When Sc3C2F [P-3m1] is calculated with r2SCAN, the mass per unit volume is 3.722 g/cc, the ⟨dNN⟩ is 2.281 angstrom, the cell length a is 3.337 angstrom, the lattice parameter c is 8.231 angstrom and the ⟨d⟩ from the F site to its 6 NNs is 2.518 angstrom.
We ran PBEsol+D3(BJ) on SiBr4 [P21/c] (at 0.5 GPa) (remark: doubtful) and found that its orientationally averaged effective hole mass (harmonic average) is 2.731 mₑ.
Experimentally, KMgF3 (Pm-3m) has a highest zone-centre phonon of 498 cm⁻¹ (cubic perovskite, highest of three infrared-active f1u modes, infrared absorption). When cubic perovskite KMgF3 is calculated with PBE (remark: without LO-TO splitting), the top zone-centre optical mode is 429 cm-1.
We ran PW91 on Ir3MgN [Pm-3m, cubic] and found that its average DOS within approximately ±0.2 eV of the Fermi level is 0.796 states/eV per atom.
When Mg6SeTe5 [Cmmm, orthorhombic] is calculated with r2SCAN (remark: without LO-TO splitting), the top zone-centre optical mode is 214 cm-1.
When NiV2 [Fm-3m, cubic] is calculated with r2SCAN, the average DOS within approximately ±0.2 eV of the Fermi level is 1.776 states/eV per atom and the mean carrier speed at the Fermi energy is 2.501 10⁵ m/s.
We ran SevenNet-0 (machine-learned potential) on WN [P63/mmc, hexagonal] (external pressure of 8 GPa) and found that its H − H(WC-type) is -57.09 meV/atom.
When Ag2CuTi [P4/mmm] (at 16 GPa) is calculated with PBEsol, the atomic volume is 14.2 A^3/atom.
When YNi3 [Pm-3m, cubic] is calculated with r2SCAN, the average DOS within approximately ±0.2 eV of the Fermi level is 0.755 states/eV per atom, the mean carrier speed at the Fermi energy is 2.660 10⁵ m/s, the spin polarization near EF is -68.46 %, the VRH shear modulus G is 56.30 GPa, the VRH-averaged elastic modulus E is 147.6 GPa and the second-order elastic constant C11 is 184.3 GPa.
We ran PBEsol on In3AlO6 [R3, rhombohedral] ((0001) in-plane biaxial strain of -1.6%) and found that its atomic volume is 11.4 A^3/atom.
We ran rev-vdW-DF2 on La2Ag17 [R-3m, rhombohedral] (in the La2Zn17 lattice) and found that its average DOS within approximately ±0.4 eV of the Fermi level is 0.427 states/eV per atom.
Experiment gives MgZnO2 (alloy, P63mc) a band gap of 4.5 eV (film). We ran PBEsol on MgZnO2 [Ima2, orthorhombic] and found that its computed energy gap is 1.77 eV.
We ran HSEsol on CuV2S4 [Fd-3m] (at 1.5 GPa) and found that its maximum atom-resolved spin moment is 1.569 μ_B.
When Fe2PtNi [Pmmm, orthorhombic] is calculated with SevenNet-l3i5 (machine-learned potential) (remark: doubtful: it relaxed to a cell whose proportions differ from the given one's by over 8%), the softest optical mode frequency at q = 0 (negative if unstable) is 105.5 cm-1.
When MgTlH3 [Pm-3m, cubic] is calculated with PET-OMAD-S (machine-learned potential), the softest optical mode frequency at q = 0 (negative if unstable) is 87.22 cm-1.
We ran r2SCAN+SOC on K4PbP2 [R-3m] and found that its average DOS within approximately ±0.2 eV of the Fermi level is 0.881 states/eV per atom.